| formula | symmetry | system | theory | remark | result | expt. |
|---|---|---|---|---|---|---|
| VMoO5 (vanadyl molybdate) | P4/n | geometry from r2SCAN+U with rVV10 dispersion | HSE06 | - | calculated least direct gap 3.17 eV | optical gap 0.9 eV (direct allowed extrapolation, lower of two edges, photoacoustic spectroscopy) |
| zinc-blende InAs | F-43m | on the r2SCAN+rVV10 structure | mTASK | - | calculated band gap 1.0 eV | band gap 0.35 eV (zincblende, 298 K, direct) |
| BaTi5O11 (barium pentatitanate) | P21/c | - | HSE06+D3 | - | calculated least direct gap 4.35 eV | - |
| hauerite (manganese disulphide) | Pa-3 | - | revPBE | - | lattice constant a 6.087 Å | a = 6.108 Å (C2 (pyrite type), diffraction) |
| MgFe2O4 | Imma | - | r²SCAN+U | - | spin moment of Fe 3.94 μB | MgFe2O4 (spinel, Fd-3m): ordered moment 3.89 μB (for Fe, Fe3+ on tetrahedral A site, 14 mol% Mg on A sites, neutron diffraction) |
| manganosite (manganese monoxide) | - | - | rVV10 | without LO-TO splitting | top optical phonon 261 cm-1 | highest zone-centre phonon 293.6 cm⁻¹ (rhombohedrally distorted rock salt, type-II antiferromagnetic, single crystal, 4.3 K, inelastic neutron scattering) |
| triclinic ruthenium tetraphosphide | - | - | rev-vdW-DF2 | - | volume 16 Å³/atom | volume 15.44 Å³/atom (diffraction) |
| C15 ScIr2 | - | - | rev-vdW-DF2 | - | lattice constant a 7.367 Å | a = 7.347 Å (C15) |